Computed values

Ag2CuPO4 (P1); ωB97X; calculated electronic band gap 6.74 eV
Fe3Co2Ni7 (C2, No. 5), (001) plane strained biaxially by -1%; DFT-HSE06; calculated electronic band gap 0.00 eV
Rb2InBiCl6 (Fm-3m); GW (G₀W₀@r2SCAN); calculated electronic band gap 2.42 eV
Au2CdTe2 (P21/m); DFT-PBEsol; calculated electronic band gap 0.00 eV
Ga4B2N4AsP (Cm, No. 8); B1WC; calculated electronic band gap 1.98 eV
CrMnPt4Al2 (P4/mmm, No. 123), at the lattice parameters of CrMnRh4Al2; DFT-HSE06; calculated electronic band gap 0.00 eV
C8H14O6Se2 (P-1), on the lattice of C8H14O6S2; B3LYP+SOC; calculated electronic band gap 6.20 eV
Ta4Pd3Au (Pm), +1% biaxial strain in the (100) plane; DFT-HSE06; calculated electronic band gap 0.00 eV
CaRhAs (P213), at 2 GPa; DFT-PBEsol; calculated electronic band gap 0.00 eV
PbCd2SeTe2 (P3m1, No. 156), external pressure of 2 GPa; LC-ωPBE; calculated electronic band gap 4.91 eV
Hg3Be5S7Se (P3m1, No. 156), (10-10) plane strained biaxially by +2.4%; DFT-HSE06; calculated electronic band gap 1.04 eV
W7Co6 (R-3m), +2.4% biaxial strain in the (10-10) plane; DFT-HSE06; calculated electronic band gap 0.00 eV
C20H17N3O3 (P1, No. 1), external pressure of 0.5 GPa; rVV10; calculated electronic band gap 2.80 eV
Zr2IrSi2 (Immm, No. 71); DFT (LDA); calculated electronic band gap 0.00 eV
C10H16N4O4 (P2_1/c, No. 14), external pressure of 3 GPa; GW (G₀W₀@PBEsol); calculated electronic band gap 5.77 eV
TeSe2 (P41212); HSE06+D3(BJ); calculated electronic band gap 1.00 eV
KTlCl4 (I4_1/a, No. 88), under biaxial strain of +4.5% in the (100) plane, other dimensions fixed; evGW@r2SCAN; calculated electronic band gap 6.25 eV
WMo3 (P2_1/m, No. 11); DFT (LDA); calculated electronic band gap 0.00 eV
Zn4NiAuGa2 (P4/mmm, No. 123); HISS; calculated electronic band gap 0.00 eV
Hf3Ru4Zn (R-3m), +3% biaxial strain in the (0001) plane; r2SCAN+D3(BJ)-ATM; calculated electronic band gap 0.00 eV
L-cysteine form I (C3H7NO2S); mTASK; calculated electronic band gap 6.59 eV [experiment: optical gap = 4.68 eV (powder, UV transmission in KBr pellet)]
Sc4ZrAg (P4/mmm), +1.6% biaxial strain in the (001) plane; DFT-r2SCAN; calculated electronic band gap 0.00 eV
In2Ga5N7 (R3m, No. 160); DFT-PBEsol; calculated electronic band gap 0.23 eV
YFe3B4O12 (R32, No. 155), external pressure of 16 GPa; DFT-HSE06; calculated electronic band gap 3.48 eV